## C6Cr23 [Fm-3m, cubic], Mg_Cr center (4-fold site), 1 in every 23 substituted
hybrid DFT (HSE06) results
density of electronic states g(E) within roughly 0.4 eV on either side of the Fermi level: 0.578 states/eV per atom

## Cu2S4SiSr [I-42m, tetragonal]
DFT (LDA) results
calculated band-gap energy: 1.5 eV
experiment: Cu2S4SiSr (P3121): band gap 3.04 eV (powder, 295 K, diffuse reflectance)

## AgCu3Ru2 (010) [Amm2, orthorhombic], 5.0-Å-thick slab
DFT (r2SCAN) results
work function Φ: 4.6 eV

## Ge4HfN8Si [R3m, rhombohedral], V_Ge (q = 0) center (6-fold site), 28-atom cell, μi = μi(pure element)
hybrid DFT (HSE06) results
remark: doubtful: it includes the strain energy of another functional's geometry
E_form: 7.6 eV

## alpha-quartz GeO2 [P3121, trigonal], Rh_Ge center, with 16.7% rhodium
r²SCAN+rVV10 results
net spin magnetic moment per cell: 1 Bohr magnetons
highest spin moment of any atom: 0.554 Bohr magnetons

## AlBaPd2 [R-3m, rhombohedral], V_Pd (q = 0) center, 52 atoms per supercell
MS0 results
density of electronic states g(E) within roughly 0.4 eV on either side of the Fermi level: 0.459 states/eV per atom

## FeIrTa5V [Pmm2, orthorhombic]
DFT-PBEsol results
E_form: -0.3 eV/atom

## NiMoB [P4/nbm]
PET-OMat-S (machine-learned potential) results
bulk modulus B0: 255 GPa

## Cu2GeS3 (010) [Fdd2, orthorhombic], 16.7-Å-thick slab
mBEEF results
ionization potential: 5.4 eV

## Ca3Ni7Zn2 [C2/m], Cu substituting for Zn, 1 in 6
DFT (r2SCAN) results
a-axis length: 8.752 Å
lattice constant b: 5.052 Å
c-axis lattice parameter: 8.490 Å
average distance from the dopant site to its 6 nearest neighbors: 2.445 Å
change in cell volume per atom: -0.474 %

## Mo5NbPt2 [P-4m2, tetragonal], V_Nb (q = 0) center, 32-atom cell, μi = μi(pure element)
OFR2 results
remark: doubtful: it includes the strain energy of another functional's geometry
E_form: 3.0 eV

## Mo2RhCo [Pmmm]
PET-OMat-S (machine-learned potential) results
mean atomic volume: 14 A^3/atom

## SrLiBiTe3 [P21/m]
hybrid DFT (HSE06) results
mean atomic volume: 33 A^3/atom

## Ir2PtRh [P4/mmm, tetragonal], Pt_Ir (q = 0) center, 32 atoms per supercell
optB88-vdW results
density of electronic states g(E) within roughly 0.4 eV on either side of the Fermi level: 1.309 states/eV per atom

## B2Ca3GePd9 [P-3, trigonal], Sc_Ca center (12-fold site), 1 in every 9 substituted
DFT (r2SCAN) results
substitutional energy: -0.7 eV

## Rb2HfF6 [P-3m1]
DFT-PBEsol results
mean atomic volume: 17 A^3/atom
experiment: volume 17.43 Å³/atom (diffraction)